crystal & symmetry & measured & theory & volume per atom [Å³/atom] \\
\hline
Cr$_{2}$BaK$_{2}$O$_{8}$ & #166 & - & r2SCAN & 15.5 \\
SnCdLi$_{2}$S$_{4}$ & #31 & volume = 22.48 Å³/atom (296 K, diffraction) & r2SCAN+rVV10 & 22.4 \\